Calculated properties

| compound | symmetry | system | functional | remark | result | observed |
|---|---|---|---|---|---|---|
| In₃Al₂PSb₄ | Cm, no. 8 | (010) facet, thickness t = 4.4 Å | LDA | - | electron affinity 3.7 eV | - |
| orthorhombic PbO | - | - | r2SCAN+rVV10 | - | lattice constant a 5.930 Å; lattice constant b 5.509 Å; lattice constant c 4.706 Å | a = 5.489, b = 5.891, c = 4.775 Å (diffraction, on the paper's own axes) |
| SrTa₄O₁₁ | P6₃22, no. 182 | selenium-for-oxygen substitution (Se_O) (site 2 of 3), 1/22 substitution | r2SCAN | - | substitution energy 5.3 eV | - |
| LaPt₃Sb | I4mm, no. 107 | (100) facet, thickness t = 8.3 Å | PET-OMat-S (machine-learned potential) | - | surface energy 0.7 J/m² | - |
| AgBS₂ | I4̄2d, no. 122 | - | MACE-MPA-0 (machine-learned potential) | - | shear modulus (Hill average) 20.81 GPa; Young's modulus (Hill average) 57.69 GPa; elastic constant C11 136.9 GPa; elastic constant C12 81.38 GPa; elastic constant C13 69.01 GPa; elastic constant C33 84.57 GPa | - |
| Sc4InBiO | P21/m | neutral Sc vacancy (site 2 of 3), 28-atom cell, from the pure elements | MACE-MPA-0 (machine-learned potential) | - | formation energy 1.2 eV | - |
| FePd₂O₆ | - | neutral antisite palladium on the iron sublattice (Pd_Fe) in a sheet, 36-atom supercell | r2SCAN+rVV10 | doubtful: the cells may differ in a second way, such as a distortion that only some of them made, so their differences needn't come from the stated change | density of states within about 0.4 eV of the Fermi level 0.189 states/eV per atom; spin polarisation near the Fermi level 70.37 %; largest spin moment on one atom 3.307 μB | - |
| Ni₃Au₂In₂ | R3̄m, no. 166 | (0001) facet, thickness t = 20.0 Å | r2SCAN | - | calculated band gap 0.0 eV | - |
| VSeSH | Pm, no. 6 | - | vdW-DF2 | - | volume 16 Å³ per atom | - |
| MnFe₆Ge₆ | P6/mmm, no. 191 | - | PBEsol | - | elastic constant C13 102.0 GPa; elastic constant C33 336.4 GPa; elastic constant C44 68.11 GPa; largest spin moment on one atom 3.637 μB; Poisson's ratio (Hill average) 0.300; longitudinal speed of sound in a polycrystal 5.888 km/s | - |
| kotulskite (PdTe) | P63/mmc | Na substituting for Pd, 1 in 16 | PET-OMat-S (machine-learned potential) | - | substitution energy -0.1 eV | - |
| Mg₃Pt₁₂Ag | P4/mmm, no. 123 | neutral platinum vacancy (V_Pt) (site 2 of 5), 32-atom supercell | r2SCAN | - | mean outward shift of the defect site's first shell of neighbours -0.013 Å; largest shift of a host atom 0.026 Å | - |